Computed values

formula & symmetry & case & method & remark & result & experimental value \\
\hline
Cd1 Ga2 O6 Si1 & R3 & - & PBEsol & doubtful & hole effective mass (harmonic mean over directions) 1.979 m0 & - \\
Ge1 Pb1 & Cm & lattice parameters set to SnGe values & PBEsol & without LO-TO splitting & maximum zone-center phonon frequency (no LO-TO splitting) 209 cm^-1 & - \\
Ge1 K3 Se3 & C2/m & (010) plane strained biaxially by -3.6%, remaining dimensions unchanged & r2SCAN & without LO-TO splitting & maximum zone-center phonon frequency (no LO-TO splitting) 309 cm^-1 & - \\
PdGa7 & Fm-3m & - & optB86b-vdW & - & volume 17.1 A^3/atom & - \\
Cu1 Ni1 Sc1 & Cmcm & - & PBEsol & - & resistivity ρ at 300 K 24.2 uOhm cm & - \\
Li1 Ni9 Pd2 & P$\bar{3}$m1 & - & PET-OMat-S (machine-learned potential) & - & formation energy 0.01 eV per atom & - \\
In2AlBAs4 & Amm2 & at 1 GPa & optB88-vdW & - & volume 23.3 A^3/atom & - \\
F6 Na3 Zn1 & R3 & lattice parameters set to Na$_{3}$HgF$_{6}$ values & PBEsol & without LO-TO splitting & maximum zone-center phonon frequency (no LO-TO splitting) 397 cm^-1 & - \\
Sr2ZrSnO6 & C2/m & - & r2SCAN & - & frequency of the lowest Γ-point optical mode (negative values denote imaginary frequencies) 68.41 cm^-1; orientationally averaged electronic relative permittivity ε$_{r}$,∞ 4.005; directionally averaged long-wavelength refractive index 2.001 & - \\
Ag1 Bi1 Cl8 Cr2 & I422 & - & PBEsol+U & not the ground state & computed bandgap energy 2.11 eV & - \\
Au6 Cs2 S1 Se3 & Cm & - & optPBE-vdW & - & volume 31.8 A^3/atom & - \\
Cu1 Li2 & I4/mmm & lattice parameters set to Ag$_{2}$Cu values & PBEsol & - & near-Fermi-level density of states (DOS, window half-width ≈ 0.2 eV) 0.400 states/eV per atom; average Fermi velocity 6.594 10⁵ m/s; polarization-averaged intraband plasma energy 6.679 eV; in-plane Drude plasma frequency 7.090 eV; intraband plasma frequency ω$_{p}$ (E ∥ c) 5.771 eV; ⟨ρλ⟩ (orientational average) 9.611 10⁻¹⁶ Ω m² & - \\
Hf1 O1 Y3 & Pm$\bar{3}$m & - & PBEsol & - & frequency of the lowest Γ-point optical mode (negative values denote imaginary frequencies) 105.0 cm^-1; electron-phonon coupling strength λ 0.538; electron mean free path λ (300 K) 2.881 nm & - \\
Ni3 Si2 Sr1 & P6/mmm & - & SevenNet-0 (machine-learned potential) & - & G$_{VRH}$ 47.38 GPa; E$_{Hill}$ 123.6 GPa; elastic modulus C$_{11}$ 155.7 GPa; elastic modulus C$_{12}$ 69.82 GPa; elastic modulus C$_{13}$ 79.75 GPa; elastic modulus C$_{33}$ 185.5 GPa & - \\
F6 Ge1 Hg1 & R$\bar{3}$m & lattice parameters set to HgHfF$_{6}$ values & r2SCAN & doubtful: it relaxed to a cell whose proportions differ from the given one's by over 8%; without LO-TO splitting & maximum zone-center phonon frequency (no LO-TO splitting) 690 cm^-1 & - \\
Ba1 Ni2 P2 & I4/mmm & P = 1.5 GPa & HSE06 & doubtful: it relaxed to a cell whose proportions differ from the given one's by over 8% & frequency of the lowest Γ-point optical mode (negative values denote imaginary frequencies) -82.84 cm^-1 & - \\
As2 B3 In1 Sb2 & Amm2 & (001) plane strained biaxially by -4.5%, remaining dimensions unchanged & r2SCAN & without LO-TO splitting & maximum zone-center phonon frequency (no LO-TO splitting) 656 cm^-1 & - \\
monoclinic gallium sesquioxide & - & - & r2SCAN & - & frequency of the lowest Γ-point optical mode (negative values denote imaginary frequencies) 111.3 cm^-1; average κ$_{L}$ at 300 K 17.57 W m⁻¹ K⁻¹; mean κ$_{lat}$ of the monoisotopic crystal at T = 300 K 17.74 W m⁻¹ K⁻¹ & thermal conductivity = 21 W/(m K) (β) \\
Na1 O6 Sb1 Ti2 & C2/m & - & MACE-MPA-0 (machine-learned potential) & - & frequency of the lowest Γ-point optical mode (negative values denote imaginary frequencies) -155.2 cm^-1 & - \\
2H-aluminum monophosphide & - & +0.8% (0001) biaxial strain & r2SCAN & - & a-axis length 3.893 angstrom; c 6.323 angstrom; crystallographic density D$_{x}$ 2.320 g/cm3; mean NN distance 2.379 angstrom; minimum first-shell coordination distance d$_{min}$ of P 2.379 angstrom; maximum first-shell bond length around phosphorus 2.380 angstrom & unstrained AlP (cubic, F-43m): density = 2.4 g/cm³ (300 K) \\
FeB & Cmcm & +2.4% biaxial strain in the (001) plane & mBEEF & - & net spin moment 0.97 μB/atom & unstrained FeB (Pnma): saturation moment per atom = 0.549 μB (powder, magnetometry) \\
Li1 Na1 S1 & P4$_{2}$/mmc & - & PBEsol & - & volume 19.6 A^3/atom & - \\
Mo1 Ru3 & Pmm2 & - & PBEsol & - & near-Fermi-level density of states (DOS, window half-width ≈ 0.2 eV) 0.900 states/eV per atom; average Fermi velocity 4.585 10⁵ m/s; polarization-averaged intraband plasma energy 6.806 eV; ⟨ρλ⟩ (orientational average) 5.772 10⁻¹⁶ Ω m² & - \\
Pt1 Rh1 Y1 & Imma & - & HSE06 & doubtful: it includes the strain energy of another functional's geometry & formation energy -1.06 eV per atom & - \\